DFT results

When MgCd3SeTe3 (R3m) (+1.2% shear strain between [11-20] and [0001]) is calculated with HSE06 (remark: without LO-TO splitting), the ω_max(Γ) is 257 cm-1. We ran MACE-MPA-0 (machine-learned potential) on orthorhombic TiNbCN (Pmm2, no. 25) and found that its G_VRH is 87.34 GPa, its VRH Young's modulus is 236.9 GPa, its Poisson's ratio (Hill) is 0.356, its speed of sound (longitudinal, polycrystalline) is 7.833 km/s, its speed of sound (shear waves, polycrystal) is 3.702 km/s and its elastic Debye temperature θD is 560.0 K. In experiments on TiNbCN (alloy, Fm-3m), the Young's modulus is 460 GPa (sound velocity) and the Poisson's ratio is 0.22 (sound velocity). We ran HSE06 on orthorhombic ordered Sn₀.₆₂₅Si₀.₃₇₅ (Amm2, no. 38) and found that its atomic volume is 28.9 Å³ per atom. We ran PBEsol on monoclinic ordered Hf₀.₂₅Zr₀.₇₅Ga (Cm, no. 8) and found that its elastic Debye temperature θD is 379.1 K. We ran MS-PBEl on monoclinic Ba₃Sc₂ZrSO₈ (C2/m, no. 12) (remark: doubtful: it includes the strain energy of another functional's geometry) and found that its E_f is -2.80 eV/atom. We ran LDA on trigonal GaAlNP (P3m1, no. 156) (remark: without LO-TO splitting) and found that its ω_max(Γ) is 672 cm-1. When Mg3BN3 (P63/mmc) (+0.8% biaxial strain in the (10-10) plane) is calculated with AM05, the calculated VBM–CBM gap is 1.48 eV. When tetragonal ordered GeSe₀.₅Te₀.₅ (I4̄2d, no. 122) is calculated with r2SCAN+SOC, the electronic DOS in a window of about ±0.2 eV centered on the Fermi energy is 0.416 states/eV per atom. We ran r2SCAN+rVV10 on monoclinic Sn₃TaSe₆Te₂ (P2/m, no. 10) and found that its electronic DOS in a window of about ±0.4 eV centered on the Fermi energy is 0.223 states/eV per atom. When trigonal In₃NAsSb (P3m1, no. 156) is calculated with r²SCAN, the atomic volume is 25.8 Å³ per atom. We ran rev-vdW-DF2 on tetragonal CaAgSi₃ (I4mm, no. 107) and found that its electronic DOS in a window of about ±0.2 eV centered on the Fermi energy is 0.220 states/eV per atom. We ran HSE06 on MgHgTe2 (I-42d) and found that its calculated VBM–CBM gap is 1.57 eV. When orthorhombic Mo₂WTiSi₄ (Pmm2, no. 25) is calculated with MACE-MPA-0 (machine-learned potential) (remark: doubtful: it relaxed to a cell whose proportions differ from the given one's by over 8%), the incompressibility is 166 GPa. When orthorhombic LaYRu₂Ge₂Si₄ (Amm2, no. 38) is calculated with r²SCAN, the average nearest-neighbor distance around Y (CN = 17) is 3.279 Å. We ran HSE06 on trigonal Sb₃AlN₃P (P3m1, no. 156) and found that its electronic DOS in a window of about ±0.2 eV centered on the Fermi energy is 0.099 states/eV per atom. We ran Hartree-Fock on rhombohedral Cd₂Zn₃S₃Se₂ (R3m, no. 160) and found that its atomic volume is 25.4 Å³ per atom. We ran EV93 on Ac4Se3SCl4 (P-43m) and found that its calculated VBM–CBM gap is 3.97 eV. We ran PBEsol on rhombohedral ordered In₀.₂₅Al₀.₇₅N (R3m, no. 160) (remark: doubtful) and found that its low-frequency dielectric constant is 9.8. When rhombohedral NaPt₂Se₃ (R3̄m, no. 166) is calculated with r²SCAN, the E_f is -0.67 eV/atom. When tetragonal CoNi₃Ga₄Ge₄ (I4̄2m, no. 121) is calculated with r²SCAN, the electronic DOS in a window of about ±0.4 eV centered on the Fermi energy is 0.459 states/eV per atom. When tetragonal Ca₂CuInS₄ (I4̄2m, no. 121) is calculated with PBEsol (remark: doubtful), the directional harmonic mean hole mass ⟨1/mh*⟩⁻¹ is 2.373 m0. We ran rVV10 on rhombohedral ZrMoS₄ (R3m, no. 160) and found that its softest optical mode frequency at q = 0 (negative if unstable) is 27.60 cm-1. We ran HSE06 on rhombohedral CdInAsS (R3m, no. 160) (uniaxial strain ε = +0.75% along [0001]) and found that its atomic volume is 27.2 Å³ per atom. We ran AM05 on tetragonal CaZrPd₂ (P4/mmm, no. 123) and found that its calculated VBM–CBM gap is 0.00 eV. When monoclinic Mg₂AgZn₂Hg (C2/m, no. 12) ((001) plane strained biaxially by +0.75%) is calculated with r²SCAN (remark: without LO-TO splitting), the ω_max(Γ) is 245 cm-1. We ran CHGNet 0.3.0 (machine-learned potential) on tetragonal CrP (I4₁md, no. 109) (at the lattice parameters of VP) (remark: without LO-TO splitting) and found that its ω_max(Γ) is 201 cm-1. We ran HSE06 on hexagonal close-packed Al (uniaxial strain ε = +1.6% along [0001]) and found that its Fermi velocity averaged over the Fermi surface is 16.42 10⁵ m/s and its uniaxial normal stress (compression negative) is 2.511 GPa. When tetragonal Mg₂Sc₂Cu₃Zn (P4̄m2, no. 115) is calculated with PET-OMat-S (machine-learned potential), the stiffness matrix element C44 is 49.90 GPa, the Poisson's ratio (Hill) is 0.307, the speed of sound (longitudinal, polycrystalline) is 4.900 km/s, the speed of sound (shear waves, polycrystal) is 2.588 km/s and the elastic Debye temperature θD is 337.2 K. We ran LDA on trigonal AlBN₂ (P3m1, no. 156) ((0001) plane strained biaxially by +0.5%) and found that its elastic strain energy is 0.729 meV atom⁻¹ and its mean in-plane stress σ∥ (positive = tensile) is 2.894 GPa. We ran r²SCAN on rhombohedral NiPd₂Cu₃P₆ (R3̄, no. 148) and found that its electronic DOS in a window of about ±0.4 eV centered on the Fermi energy is 0.374 states/eV per atom, its highest Γ-point phonon frequency of the simulation cell is 334.4 cm-1 and its energy of mixing ΔE_mix (reference states: NiCuP₂ and PdCuP₂, both in space group P3̄m1) is 18.04 meV atom⁻¹. We ran vdW-DF3-opt2 on orthorhombic ordered Ge₀.₇₅Si₀.₂₅ (Pmma, no. 51) ((010) plane strained biaxially by +1.5%) and found that its atomic volume is 22.8 Å³ per atom. When InAl2Ga4P4Sb3 (Cm) is calculated with PET-OMat-S+D3(BJ) (machine-learned potential), the G_VRH is 34.06 GPa, the VRH Young's modulus is 86.59 GPa, the highest Γ-point phonon frequency of the simulation cell is 425.9 cm-1, the energy of mixing ΔE_mix (reference states: InGa₆P₄Sb₃ and InAl₆P₄Sb₃, both in space group Cm) is -10.67 meV atom⁻¹, the Poisson's ratio (Hill) is 0.271 and the HV (empirical estimate) is 5.143 GPa.